Simulation summary

Within HSE06, BaIn2Te4 [I422, #97] is found to have a theoretical smallest direct gap of 1.968 eV. KNa2P (010) [Pmmn, #59] (film thickness 12.8 Å) was studied in HSE12, where its theoretical smallest direct gap equals 1.116 eV. Within r²SCAN, the (101) surface of Cs2SCl4Br2 [I4/mmm] (11.9 Å film) is found to have a theoretical smallest direct gap of 2.277 eV. NaAg2Cl3 (100) [I4/mmm, #139] (film thickness 5.8 Å) was studied in HISS, where its theoretical smallest direct gap equals 3.632 eV. Within HSE06, CsNa2CuS2 [I4/mmm, #139] is found to have a theoretical smallest direct gap of 3.732 eV. Hf2Pt3S7Se3 [Cm, #8] was studied in HSE06+D3(BJ), where its theoretical smallest direct gap equals 1.371 eV and its hole mass (harmonic mean over directions) equals 0.346 m_e. Within HISS, the (110) surface of Ca2V2O7 [C2/m] (11.2 Å film) is found to have a theoretical smallest direct gap of 5.755 eV. In experiments on bulk Ca2V2O7 (P-1), the band gap is 2.67 eV (powder, UV-visible absorption edge). Within HISS+SOC, Ca2LaBiO6 [R-3, #148] is found to have a theoretical smallest direct gap of 5.109 eV.